Simulation summary

crystal, symmetry, system, theory, volume per atom [Å3/atom], experimental value
BaCdOSe, Pm, -, SevenNet-l3i5 (machine-learned potential), 25, -
10H-SiC, P3m1, (0001)-plane biaxial strain: +3.6%, MEAM (force field), 11, unstrained SiC (P3m1): volume 10.34 Å³/atom (diffraction)